Calculated properties

Calculations on Y<sub>6</sub>PdBr<sub>10</sub> (space group #2) with r2SCAN + spin-orbit coupling (remark: The undoped crystal's own electrons and holes change the coefficient by 10 μV/K or more up to 10¹⁹ per cm³ at 600 K and up to 10²⁰ at 900 K, and the second set's often at heavier doping and lower temperature too. Those values, of which some even have their sign reversed, hang on the gap, and on giving electrons and holes the same relaxation time. r2SCAN usually makes a gap too narrow. HSE06 gives these bands a gap of 0.72 eV) yield a undoped Seebeck coefficient with scattering by density of states (300 K) of -489 μV/K, a undoped Seebeck coefficient with scattering by density of states (600 K) of -283 μV/K and a undoped Seebeck coefficient with scattering by density of states (900 K) of -224 μV/K.
Calculations on wurtzite-stannite Cu<sub>2</sub>HgGeS<sub>4</sub> (space group #31) with DFT-r2SCAN yield a non-polar reference's energy above the crystal of 202 meV/atom.
Calculations on SrTaF<sub>7</sub> (space group #11) with DFT-r2SCAN yield a rms displacement along one axis at 298 K (Sr) of 0.094 Å, a rms displacement along one axis at 298 K (Ta) of 0.080 Å and a rms displacement along one axis at 298 K (F) of 0.128 Å.
Calculations on CuAuSe<sub>2</sub>S<sub>2</sub> (space group #11) (600 K) with DFT-r2SCAN yield a lattice thermal conductivity of 2.4 W/(m K), an isotopically pure lattice thermal conductivity of 2.4 W/(m K), a lattice thermal conductivity in 100 nm grains of 1.6 W/(m K), a lattice thermal diffusivity of 1.2 mm²/s, an isochoric heat capacity of 1.91 MJ/(m³ K) and a heat capacity weighted anharmonic linewidth percent of frequency of 4.3.
Calculations on CoTi<sub>2</sub>O<sub>2</sub>(PO<sub>4</sub>)<sub>2</sub> (space group #14) with r2SCAN+U yield an isochoric specific heat at 298 K of 0.659 J/(g K).
With r2SCAN+U, we obtain for rutile NiF2 (space group P42/mnm) a volume of 11.1 Å³/atom. In experiments on it, the volume is 11.11 Å³/atom (diffraction).
With DFT-r2SCAN, we obtain for δ′-NbN an energy of formation of -1.31 eV/atom. Experimentally, NbN (hexagonal) has a formation enthalpy of -56.8 kcal/mol.
Calculations on Li<sub>2</sub>MnSiO<sub>4</sub> (space group #7) (300 K) with r2SCAN+U yield a frequency below which heat is carried in 100 nm grains (50%) of 79 cm-1 and a frequency below which heat is carried in 100 nm grains (90%) of 191 cm-1.
With r2SCAN + spin-orbit coupling, we obtain for holes in SrV<sub>2</sub>O<sub>6</sub> (space group #62) (remark: The holes are so heavy that they may hop rather than move in bands, which the calculation assumes) a Seebeck coefficient at 900 K (doping 1e+18 per cm³) of 901 μV/K, a Seebeck coefficient at 900 K (doping 1e+19 per cm³) of 703 μV/K, a Seebeck coefficient at 900 K (doping 1e+20 per cm³) of 505 μV/K and a Seebeck coefficient at 900 K (doping 1e+21 per cm³) of 308 μV/K.
Calculations on n-type carriers in CdIn<sub>4</sub>As<sub>4</sub>Se (space group #160) with r2SCAN + spin-orbit coupling (remark: The undoped crystal's own electrons and holes change the coefficient by 10 μV/K or more up to 10¹⁸ per cm³ at 600 K and up to 10¹⁸ at 900 K, and the second set's often at heavier doping and lower temperature too. Those values hang on the gap, and on giving electrons and holes the same relaxation time. r2SCAN usually makes a gap too narrow. HSE06 gives these bands a gap of 0.35 eV) yield a highest power factor over relaxation time (with a coefficient of at least 100 microvolt per K, 300 K) of 0.44 ×10¹⁰ W/(m K² s), a highest power factor over relaxation time (with a coefficient of at least 100 microvolt per K, 600 K) of 1.5 ×10¹⁰ W/(m K² s) and a highest power factor over relaxation time (with a coefficient of at least 100 microvolt per K, 900 K) of 3.2 ×10¹⁰ W/(m K² s).
Calculations on BaYCuFeO5 (space group P4mm) with PBEsol+U yield a largest shear thickness coupling k2 of 7.5 %, a largest clamped film e31f of 0.79 C/m² and a largest harvesting figure of 2.8 GPa.
Calculations on n-type carriers in La<sub>2</sub>YSbO<sub>7</sub> (space group #74) with HSE06 + spin-orbit coupling yield a Seebeck coefficient at 600 K (doping 1e+18 per cm³) of -495 μV/K, a Seebeck coefficient at 600 K (doping 1e+19 per cm³) of -300 μV/K and a Seebeck coefficient at 600 K (doping 1e+20 per cm³) of -127 μV/K.
With DFT-r2SCAN, we obtain for Sr<sub>2</sub>BN<sub>2</sub>Br (space group #166) an isochoric specific heat at 298 K of 0.402 J/(g K).
Calculations on electrons in Ba2LaAg5Se6 (space group C2/m) with r2SCAN + spin-orbit coupling yield a highest power factor over relaxation time (300 K) of 5.3 ×10¹⁰ W/(m K² s), a highest power factor over relaxation time (600 K) of 11 ×10¹⁰ W/(m K² s) and a highest power factor over relaxation time (900 K) of 17 ×10¹⁰ W/(m K² s).
With DFT-r2SCAN, we obtain for LaMoN3 (space group R3c) an electron Frohlich coupling of 1.04, an electron polaron binding of 72 meV, an electron polaron mass of 1.1 m_e, a hole Frohlich coupling of 1.16, a hole polaron binding of 79 meV and a hole polaron mass of 1.6 m_e.
Calculations on SrCa<sub>4</sub>Se<sub>5</sub> (space group #12) with DFT-HSE06 yield an electronic permittivity of 4.90, a refractive index of 2.21, a birefringence of 0.004, a reflectance below the gap of 0.143 and an electronic polarisability of 36.0 Å³ per formula unit.
Calculations on LuOBr (space group #129) with r2SCAN+rVV10 yield a rms displacement at 298 K (Lu, c) of 0.095 Å, a rms displacement at 298 K (Lu, perpendicular to c) of 0.071 Å, a rms displacement at 298 K (O, c) of 0.105 Å, a rms displacement at 298 K (O, perpendicular to c) of 0.071 Å, a rms displacement at 298 K (Br, c) of 0.103 Å and a rms displacement at 298 K (Br, perpendicular to c) of 0.121 Å.
With DFT-r2SCAN, we obtain for ZnIr<sub>2</sub>Se<sub>4</sub> (space group #227) a rms displacement along one axis at 298 K (Zn) of 0.095 Å, a rms displacement along one axis at 298 K (Ir) of 0.062 Å and a rms displacement along one axis at 298 K (Se) of 0.070 Å.
With r2SCAN+rVV10, we obtain for CdZnTeSe (space group #160) an energy above hull of 32 meV/atom, a cohesive energy of 2.70 eV/atom, a density of 5.65 g/cm³ and a formation energy with spin-orbit coupling of -0.635 eV/atom.
Calculations on NbGe2 (space group P6222) with DFT-r2SCAN yield an electron phonon coupling lambda of 0.70, a three lowest branches share of lambda of 14 %, a superconducting temperature of 5.8 K, a superconducting temperature anisotropic of 5.8 K, a superconducting temperature by McMillan's formula of 6.1 K and a superconducting temperature by Allen and Dynes formula of 6.3 K. In experiments on it, the electron–phonon coupling constant is 0.51 (single crystal, by McMillan's formula, inverted McMillan equation) and the superconducting temperature is 2 K (roughly, by heat capacity, on a single crystal).
With r2SCAN+rVV10, we obtain for ordered Ga<sub>0.25</sub>Al<sub>0.75</sub>Sb (space group #215) a rms displacement along one axis at 298 K (Ga) of 0.107 Å, a rms displacement along one axis at 298 K (Al) of 0.105 Å and a rms displacement along one axis at 298 K (Sb) of 0.098 Å.
With DFT-HSE06, we obtain for O 1s core electrons in Cs<sub>2</sub>Zr(IO<sub>3</sub>)<sub>6</sub> (space group #148) a binding energy from the valence band top of 527.19 eV.
Calculations on holes in Ba2Bi2O2S3 (space group C2/m) with r2SCAN + spin-orbit coupling yield a Seebeck coefficient at 600 K (doping 1e+18 per cm³) of 624 μV/K, a Seebeck coefficient at 600 K (doping 1e+19 per cm³) of 427 μV/K, a Seebeck coefficient at 600 K (doping 1e+20 per cm³) of 241 μV/K and a Seebeck coefficient at 600 K (doping 1e+21 per cm³) of 91 μV/K.
Calculations on ordered Hf<sub>0.5</sub>Ti<sub>0.5</sub>B<sub>2</sub> (space group #191) with PBEsol + spin-orbit coupling yield a plasma energy of 4.0 eV, a root mean square Fermi speed of 0.69 ×10⁶ m/s, a coupling weighted logarithmic mean phonon energy of 46 meV, a coupling weighted root mean square phonon energy of 61 meV, a lambda times mean square phonon energy of 420 meV² and a phonon energy below which half of lambda lies of 41 meV.